PBEsol run on Nb3CuAu2Zn6 in Cmmm finished: D(E) averaged from about 0.4 eV below to about 0.4 eV above EF = 0.405 states/eV per atom
SevenNet-0 (machine-learned potential) run on AgGaO2 in I-42d, -1.2% uniaxial strain along [110] finished: volume per atom = 14 Å3/atom [expt.: unstrained AgGaO2 (Pna21): volume = 13.59 Å³/atom (293 K, diffraction)]
r²SCAN run on NiV in Pm-3m, #221 finished: net spin moment = 1.2 μB per atom
GW (G0W0 from PBEsol) run on Y2PbSnO6 in R-3, #148 finished: computed min. direct gap = 4.407 eV
PET-OMat-S (machine-learned potential) run on Sc3AuIn2 in P4/mmm finished: formation energy = -0.6 eV/atom
optB88-vdW run on BaPdGe3 in I4mm, #107, [110] axis strained uniaxially by -1% finished: D(E) averaged from about 0.2 eV below to about 0.2 eV above EF = 0.413 states/eV per atom, energy relative to the unstrained structure = 0.643 meV atom⁻¹, σ_uniaxial (tensile > 0) = -0.884 GPa
optB88-vdW run on WCuAl in Imma (remark: doubtful: it includes the strain energy of another functional's geometry) finished: formation energy = 0.0 eV/atom
r²SCAN run on CaMn2P2 in P-3m1, #164, [0001] axis strained uniaxially by +1.5% finished: a = 3.873 angstrom, cell length c = 6.910 angstrom, D_calc = 3.921 g/cm³, average nearest-neighbor distance ⟨dNN⟩ = 2.472 angstrom, shortest center-to-vertex distance in the Mn coordination polyhedron = 2.356 angstrom, longest Mn bond length in the first coordination shell = 2.358 angstrom [expt.: unstrained CaMn2P2 (trigonal CaAl2Si2-type, P-3m1): a = 4.097, c = 6.847 Å (293 K, single crystal XRD)]
PBEsol+DMFT run on Mn5HgS2Te4 in P3m1, #156, at the lattice parameters of Cd5HgS2Te4 finished: largest lasting magnetic moment of any d shell in the paramagnetic regime = 4.874 μ_B, max. d-shell μ_inst = 4.886 μ_B
r²SCAN run on Ru8Ga in I4/mmm finished: D(E) averaged from about 0.2 eV below to about 0.2 eV above EF = 0.778 states/eV per atom
LDA run on CaMg4Ge3 in P4/mmm finished: D(E) averaged from about 0.2 eV below to about 0.2 eV above EF = 0.223 states/eV per atom
HSE06 run on Rb3Cr3TeS5 in Cm, #8 finished: computed band gap = 2.1 eV
WC run on Cs2CaCd2Te4 in C2/m, #12 finished: formation energy = -1.1 eV/atom
HSE06+D3 run on Br2ICl in C2/m, +1.5% biaxial strain in the (001) plane finished: lowest q = 0 optical phonon frequency ν_opt (minus sign if imaginary) = -83.12 cm-1
PBEsol+D3(BJ)-ATM run on MgHfIrGa in F-43m, #216 finished: lowest q = 0 optical phonon frequency ν_opt (minus sign if imaginary) = 147.1 cm-1, linear birefringence (e-ray index minus o-ray index) = 0.000
r²SCAN run on Li2InAlSe2S2 in C2, #5 finished: volume per atom = 23 Å3/atom
MS-B86bl run on RuCuGa in P4/nmm, #129 finished: volume per atom = 13 Å3/atom
MS1 run on ZrInAl2 in I-4m2 finished: computed band gap = 0.0 eV
PBEsol run on CoNi4 in Immm, #71 finished: volume per atom = 10 Å3/atom
r²SCAN run on Mo2WN6 in C222, #21 finished: effective mass of electrons = 0.23 m_0
PBEsol run on Hf3Zn2Sn in P4/mmm, #123 (remark: without LO-TO splitting) finished: top zone-centre optical mode = 189 cm-1
ωB97X run on Pb4SSe2Te in P4/mmm, #123, (001) biaxial strain, ε = +0.5% finished: computed band gap = 4.3 eV
LAK run on Ta2W2Cu in I4/mmm, #139 finished: formation energy = 0.1 eV/atom
PET-MAD-S 1.6 (machine-learned potential) run on CaZnSbH in R-3m, #166 finished: lowest q = 0 optical phonon frequency ν_opt (minus sign if imaginary) = 62.28 cm-1